DFT results

DFT (PBE) gives Tl2Ga2STe3 (space group Cmcm) a volume of 30.8 Å³/atom.

DFT (PBEsol) gives the (110) surface of chalcopyrite AgInSe2 (space group I-42d) (4.3 Å film) an electron affinity of 4.04 eV.

DFT (PBEsol) predicts that ordered GaP0.25As0.75 (space group Pmm2) has a calculated widest gap near the Fermi level of 0.730 eV and a calculated gap between filled and empty levels of 0.730 eV. Experiment gives GaP0.25As0.75 (alloy, F-43m) a band gap of 1.72 eV (film, photoluminescence).

PET-OMat-S (machine-learned potential) predicts that YTeCl (space group P63mc) (remark: doubtful: it relaxed to a cell whose proportions differ from the given one's by over 8%) has a formation energy of -1.82 eV/atom.

PW91 gives Fe3Co2Ni (space group P4/mmm) a magnetic moment of 2.12 μB/atom.

DFT (r2SCAN) gives a neutral Ti vacancy in BaAg2TiS4 (space group I222) (32-atom cell) a mean outward shift of the defect site's first shell of neighbours of -0.440 Å and a largest shift of a host atom of 0.810 Å.

PET-OMat-S (machine-learned potential) predicts that Ta2W4C3N3 (space group Cm) has a shear modulus (Hill average) of 239.8 GPa, a Young's modulus (Hill average) of 587.5 GPa, a highest zone-centre vibration of the computed cell of 681.3 cm⁻¹, an energy of mixing from TaW2N3 and TaW2C3 in the Amm2 structure of -118.4 meV/atom, a Poisson's ratio (Hill average) of 0.225 and a longitudinal speed of sound in a polycrystal of 6.665 km/s.

MACE-MPA-0 (machine-learned potential) predicts that W4Ag (space group I4/mmm) (remark: without LO-TO splitting) has a highest zone-center phonon of 159 cm-1.

GLLB-SC gives a sheet of boron nitride (BN) (space group P-6m2) (number of layers: 1) a hole mass (harmonic mean over directions) of 0.807 m_e.

HSE06@PBE predicts that the (11-20) facet of ordered AlP0.5As0.5 (space group R3m) (11.8 Å thick film) has an ionization potential of 5.92 eV.

PBE0@PBE gives the (110) facet of 3C-gallium(III) phosphide (7.8 Å thick film) an electron affinity of 3.54 eV. When it is measured, the electron affinity is 3.74 eV ((110) face, photoemission ionisation energy less the band gap).

PBE+D3 gives a neutral N vacancy in Si2N2O (space group Cmc21) (30-atom cell, from the pure elements) (remark: doubtful: it includes the strain energy of another functional's geometry) a formation energy of 5.60 eV.

DFT (PBE) gives a vanadium-for-Zr substitution in zirconium diphosphide (ZrP2) (space group Pnma) (site fraction 1/8) a density of states within about 0.4 eV of the Fermi level of 0.290 states/eV per atom.

DFT (LDA) gives the (001) surface of rock-salt LiBr (space group Fm-3m) (13.5 Å film) an electron affinity of 1.79 eV.

DFT (r2SCAN) predicts that La_{Y} (site 1 of 2) in YScInN3 (space group P3m1) (site fraction 1/6) has a calculated widest gap near the Fermi level of 1.343 eV and a calculated gap between filled and empty levels of 1.343 eV.

GFN1-xTB (tight binding) gives Al3Ga3AsP5 (space group Cm) a bulk modulus of 65 GPa.

PET-OMat-S (machine-learned potential) predicts that the (001) facet of rock-salt lead(II) telluride (6.4 Å thick film) has a surface energy of 0.08 J/m2.

hybrid DFT (HSE06) gives Ag_{Hg} in Cd2HgZnS4 (space group P3m1) (site fraction 1/4) a calculated widest gap near the Fermi level of 1.607 eV and a calculated gap between filled and empty levels of 0.000 eV.

DFT (PBE) predicts that alpha-Ga4GeO8 (space group C2/m) has a lattice constant a of 12.40 Å, a lattice constant b of 3.044 Å and a lattice constant c of 9.516 Å. In experiments on it, a = 12.169, b = 3.005, c = 9.414 Å (diffraction, on the paper's own axes).

DFT (PBEsol) gives the (010) facet of Ge2Sc2SeTe4 (space group Cm) (11.5 Å thick film) an electron affinity of 3.95 eV.

DFT (PBEsol) predicts that a (110) film of thallous iodide (TlI) (thickness of about 15 Å, with substitution of the outermost Tl by Rb) has a calculated band gap of 1.76 eV.

DFT (r2SCAN) predicts that the (11-20) facet of θ-tantalum mononitride (space group P-6m2) (7.3 Å thick film) has a density of states within about 0.2 eV of the Fermi level of 0.494 states/eV per atom.

PBE+D3(BJ) gives Hf2ZrSe3Te3 (space group Cm) a volume of 26.7 Å³/atom.

DFT (r2SCAN) gives B substituting for N (site 2 of 6) in TiMo3CN3 (space group P3m1) (5.56% B) a density of states within about 0.4 eV of the Fermi level of 0.408 states/eV per atom.